[DFT-PBEsol] LiAlO2 (space group P41212): hole mass (harmonic mean over directions) = 2.511 m_e
[DFT-PBEsol] tetragonal TiRuIrAl (space group P4mm), +2% uniaxial strain along [110] (remark: without LO-TO splitting): highest zone-center phonon frequency = 408 cm-1
[Stillinger-Weber (force field)] tetragonal ordered Cd0.8Hg0.2Te (space group I-4), +2% biaxial strain in the (001) plane: volume = 34.5 Å³/atom
[DFT-r2SCAN] GeSi5 (space group P3m1): elastic constant C33 = 201.7 GPa, elastic constant C44 = 61.28 GPa, Poisson's ratio (Hill average) = 0.208, Vickers hardness (empirical estimate) = 10.22 GPa, longitudinal speed of sound in a polycrystal = 7.989 km/s, transverse speed of sound in a polycrystal = 4.850 km/s
[DFT-PBEsol] trigonal ordered Cd0.25Hg0.25Zn0.5S (space group P3m1), +1.2% biaxial strain in the (0001) plane: volume = 22.4 Å³/atom
[DFT-r2SCAN] monoclinic PtNi7Ge7Si (space group Cm), +0.8% biaxial strain in the (001) plane: volume = 13.6 Å³/atom
[DFT (LDA)] tetragonal Sr2HfRuO6 (space group I4/m), +2% biaxial strain in the (100) plane: net magnetic moment = 0.19 μB/atom
[PET-OMat-S (machine-learned potential)] trigonal Ge2Si (space group P3m1) (remark: without LO-TO splitting): highest zone-center phonon frequency = 390 cm-1
[PBE+D3(BJ)] cubic AlSb, +2.4% biaxial strain in the (111) plane, other dimensions held: computed band gap = 0.97 eV; vs experimental value: unstrained AlSb (zincblende, F-43m): band gap 1.6 eV (0 K)
[revPBE] hcp Ta: density of states within about 0.2 eV of the Fermi level = 1.229 states/eV per atom, mean Fermi velocity = 5.154 10⁵ m/s
[SevenNet-0 (machine-learned potential)] cubic Ca2SbPO6 (space group Fm-3m): volume = 12.5 Å³/atom
[DFT-PBE] In4AlP5 (space group Imm2), -0.8% biaxial strain in the (100) plane: longest distance from In to its first shell of neighbours = 2.574 Å, strain normal to the (100) plane = 0.532 %
[SevenNet-l3i5 (machine-learned potential)] Fe2AlB2 (space group Cmmm), +1% biaxial strain in the (100) plane: energy relative to the unstrained cell = 0.916 meV/atom, mean in-plane stress, positive in tension = 1.638 GPa
[MACE-MPA-0 (machine-learned potential)] monoclinic ordered PtGe0.125Si0.875 (space group Pm): shear modulus (Hill average) = 62.92 GPa, Young's modulus (Hill average) = 169.8 GPa
[DFT-PBE] orthorhombic HfV3O8 (space group Immm): density of states within about 0.4 eV of the Fermi level = 0.482 states/eV per atom, spin polarisation near the Fermi level = 95.08 %, largest spin moment on one atom = 0.854 μB
[PET-OMat-S (machine-learned potential)] tetragonal Mg2FeRhNi4C2 (space group I4/mmm): bulk modulus = 177 GPa
[DFT-PBEsol] tetragonal Ti2Ru4IrAl3 (space group P4mm), -0.8% biaxial strain in the (001) plane: lattice constant a = 2.991 Å, lattice constant c = 15.06 Å, density = 9.525 g/cm³, mean distance to the nearest neighbour = 2.578 Å, shortest distance from Ru to its first shell of neighbours = 2.552 Å, longest distance from Ru to its first shell of neighbours = 2.616 Å
[DFT-PBEsol] rhombohedral ordered PbZr0.5Ti0.5O3 (space group R3m): energy relative to the I4mm structure = -0.94 meV/atom
[DFT-PBEsol] SnHf2SiO8 (space group Pmmm): hole mass (harmonic mean over directions) = 2.268 m_e, energy relative to the Immm order = 78.42 meV/atom
[HSE06@PBE] triclinic ordered AgMg0.5Hg0.5AsS3 (space group P1): computed smallest direct gap = 2.565 eV
[CHGNet 0.3.0 (machine-learned potential)] trigonal Li2ZrF6, -1% biaxial strain in the (0001) plane: energy relative to the unstrained cell = 0.542 meV/atom, mean in-plane stress, positive in tension = -0.762 GPa
[DFT-PBEsol] ε-TiH2, -0.8% biaxial strain in the (001) plane (remark: without LO-TO splitting): highest zone-center phonon frequency = 1366 cm-1
[DFT-PBE] In3Sn (space group Cmmm), -1.5% biaxial strain in the (010) plane: lattice constant a = 7.106 Å, lattice constant b = 9.211 Å, lattice constant c = 3.328 Å, density = 7.061 g/cm³, mean distance to the nearest neighbour = 3.328 Å, shortest distance from In to its first shell of neighbours = 3.328 Å
[GW (G0W0@LDA)] cubic HfNF (space group F-43m), -3.6% uniaxial strain along [111] (remark: doubtful: the step to a band edge, which was taken from another method's bands, may not hold here): computed band gap = 5.49 eV
[DFT-r2SCAN] cubic TiAs (space group Fm-3m), -4.5% biaxial strain in the (001) plane: volume = 16.0 Å³/atom
[MACE-MPA-0 (machine-learned potential)] CuAu-ordered GaP0.5As0.5: shear modulus (Hill average) = 41.65 GPa, Young's modulus (Hill average) = 105.7 GPa, elastic constant C11 = 136.7 GPa, elastic constant C12 = 35.38 GPa, elastic constant C13 = 55.82 GPa, elastic constant C33 = 117.7 GPa
[DFT-PBEsol] cubic MgFeGa4O8 (space group F-43m), at 9 GPa: largest spin moment on one atom = 3.100 μB
[DFT-r2SCAN] monoclinic ordered Sc0.75Al0.25N (space group P21/m): hole mass (harmonic mean over directions) = 0.418 m_e
[DFT (LDA)] LiGaSiO4 (space group C2/m) (remark: doubtful): hole mass (harmonic mean over directions) = 1.696 m_e
[DFT-PBE] cubic RbBr (space group Fm-3m), on the lattice of RbI: mean electron effective mass = 0.43 m_e
[PET-OMat-S (machine-learned potential)] tetragonal ZnSnAs2 (space group P-4m2): volume = 26.3 Å³/atom; vs experimental value: ZnSnAs2 (I-42d): volume 25.04 Å³/atom (diffraction)
[DFT-r2SCAN] trigonal ordered InTe0.5Se0.25S0.25 (space group P3m1), -1.5% biaxial strain in the (0001) plane: hole mass (harmonic mean over directions) = 0.222 m_e